First-principles data

DFT (r2SCAN) gives ScInCS (space group No. 10) (+1.5% uniaxial strain along [001]) a unit cell dimension a of 6.074 Å, a cell parameter along the b axis of 3.503 Å, a lattice parameter c of 6.495 Å, a density of 5.214 g/cm^3, an average nearest-neighbor distance of 2.424 Å and a shortest S–X distance (X in the first shell) of 2.677 Å.
HSE06+D3 gives Ga4TeSe3 (space group No. 6) a unit cell dimension a of 6.650 Å, a cell parameter along the b axis of 3.846 Å, a lattice parameter c of 8.607 Å, a density of 5.023 g/cm^3 and an average nearest-neighbor distance of 2.478 Å.
DFT-PBEsol gives Ti5VAg8 (space group Cmmm) (-1.2% biaxial strain in the (001) plane) (remark: not the ground state) a unit cell dimension a of 4.577 Å, a cell parameter along the b axis of 21.01 Å, a lattice parameter c of 4.665 Å, a density of 8.537 g/cm^3, an average nearest-neighbor distance of 2.723 Å and a shortest Ti–X distance (X in the first shell) of 2.710 Å.
Experimentally, unstrained PtN2 (Pa-3) has a = 4.804 Å (synchrotron X-ray diffraction). hybrid DFT (HSE06) gives pyrite-type platinum dinitride (-1.5% biaxial strain in the (111) plane) a unit cell dimension a of 4.756 Å, a density of 13.78 g/cm^3, an average nearest-neighbor distance of 1.623 Å, a shortest N–X distance (X in the first shell) of 1.410 Å, a largest N–ligand distance in the first coordination shell of 1.415 Å and a (111) out-of-plane strain of 1.301 %.
DFT (r2SCAN) gives Hg2Cd3Se4Te (space group No. 44) a unit cell dimension a of 4.426 Å, a cell parameter along the b axis of 4.428 Å, a lattice parameter c of 31.00 Å, a density of 6.460 g/cm^3, an average nearest-neighbor distance of 2.688 Å and a shortest Cd–X distance (X in the first shell) of 2.663 Å.
DFT-PBEsol predicts that Fe2Sb3 (space group No. 167) (-1.5% biaxial strain in the (0001) plane) has a unit cell dimension a of 6.265 Å, a lattice parameter c of 16.32 Å, a density of 8.567 g/cm^3, an average nearest-neighbor distance of 2.488 Å, a shortest Fe–X distance (X in the first shell) of 2.488 Å and a largest Fe–ligand distance in the first coordination shell of 2.606 Å.
DFT (r2SCAN) gives YRu4Si6 (space group I-42m) a unit cell dimension a of 6.325 Å, a lattice parameter c of 8.839 Å, a density of 6.215 g/cm^3, an average nearest-neighbor distance of 2.395 Å, a shortest Y–X distance (X in the first shell) of 3.031 Å and a largest Y–ligand distance in the first coordination shell of 3.324 Å.
DFT (r2SCAN) predicts that BeAl2SiN4 (space group No. 121) has a unit cell dimension a of 4.221 Å, a lattice parameter c of 8.444 Å, a density of 3.247 g/cm^3 and an average nearest-neighbor distance of 1.793 Å.
Measurements on unstrained Cr2Al (tetragonal, I4/mmm) find a = 3.004, c = 8.648 Å. Measurements on unstrained Cr2Al (I4/mmm) find a density of 5.633 g/cm³ (X-ray). DFT (r2SCAN) predicts that C11b Cr2Al (space group I4/mmm) (+1% uniaxial strain along [001]) has a unit cell dimension a of 2.922 Å, a lattice parameter c of 8.724 Å, a density of 5.840 g/cm^3, an average nearest-neighbor distance of 2.444 Å, a shortest Al–X distance (X in the first shell) of 2.624 Å and a largest Al–ligand distance in the first coordination shell of 2.922 Å.
r²SCAN+D3(BJ) predicts that In2Se5 (space group No. 9) (-3% uniaxial strain along [100]) has a unit cell dimension a of 3.974 Å, a cell parameter along the b axis of 15.66 Å, a lattice parameter c of 12.35 Å, a density of 5.411 g/cm^3, an average nearest-neighbor distance of 2.497 Å and a shortest In–X distance (X in the first shell) of 2.545 Å.
DFT (r2SCAN) predicts that V2CrC2 (space group Cmc21) has a unit cell dimension a of 2.892 Å, a cell parameter along the b axis of 9.269 Å, a lattice parameter c of 7.052 Å, a density of 6.252 g/cm^3 and an average nearest-neighbor distance of 1.986 Å.
DFT-PBEsol predicts that Pd6NiAg (space group P4/mmm) (-0.5% uniaxial strain along [001]) has a unit cell dimension a of 3.869 Å, a lattice parameter c of 7.641 Å, a density of 11.69 g/cm^3, an average nearest-neighbor distance of 2.680 Å, a shortest Ni–X distance (X in the first shell) of 2.661 Å and a largest Ni–ligand distance in the first coordination shell of 2.736 Å.